IrAsTe (P21/c), (001) surface, 6.2 Å film by PET-OMAD-S (machine-learned potential) -> E_surf 0.8 J/m²
Fe6InGe (P4/mmm) by PBEsol+DMFT -> largest screened d-shell local moment in the paramagnetic phase 2.099 μB, largest instantaneous d-shell magnetic moment 2.479 μB
Fe3Al (I4/mmm) by HISS (remark: doubtful: the run may have ended in a false, metastable or unconverged electronic or spin state) -> total magnetic moment per atom 2.0 Bohr magnetons per atom; vs measured: Fe3Al (Fm-3m): saturation moment per atom 1.3 μB
InK4Br2Cl3 (C2/m) by DFT (r2SCAN) -> ΔEf -1.9 eV per atom
La3Ti2N6, (101) film, about 8 Å thick (on the ordered crystal's own axes), with V for the outermost Ti by hybrid DFT (HSE06) -> ionisation energy 4.6 eV
Al2CuAu6 (Fmmm) by DFT-PBEsol -> N(E) within ~0.2 eV of EF 0.285 states/eV per atom, Hill shear modulus 27.62 GPa, Young's modulus E in the Hill approximation 78.27 GPa, Voigt-Reuss-Hill Poisson ratio ν_VRH 0.417, vL (polycrystal) 3.577 km s⁻¹, transverse elastic wave velocity in the polycrystal 1.350 km s⁻¹
alpha-strontium metatantalate, As dopant on an O site (site 2 of 4), 1 of 24 replaced by GW (G₀W₀@HSE06) (remark: doubtful) -> theoretical largest eigenvalue gap in the neighborhood of the Fermi level 2.223 eV; vs measured: undoped SrTa2O6 (orthorhombic, Pnma): band gap 4.4 eV
AgC2N2H4S (P-1) by DFT-PBEsol -> theoretical largest eigenvalue gap in the neighborhood of the Fermi level 2.961 eV, theoretical energy separation between the highest filled and lowest empty states 2.961 eV
wurtzite-derived Mg2PN3 by r2SCAN+D3(BJ) -> theoretical largest eigenvalue gap in the neighborhood of the Fermi level 4.406 eV, theoretical energy separation between the highest filled and lowest empty states 4.406 eV; vs measured: band gap 5.0 eV (powder, diffuse reflectance)
MgCu4P2, (001) film, about 9 Å thick (on the ordered crystal's own axes) by DFT-PBEsol -> work function 4.8 eV
Al2KCsTe4 (C2) by hybrid DFT (HSE06) -> ΔEf -0.9 eV per atom
InTeS (Cmcm) by r2SCAN+D4+SOC -> N(E) within ~0.4 eV of EF 0.181 states/eV per atom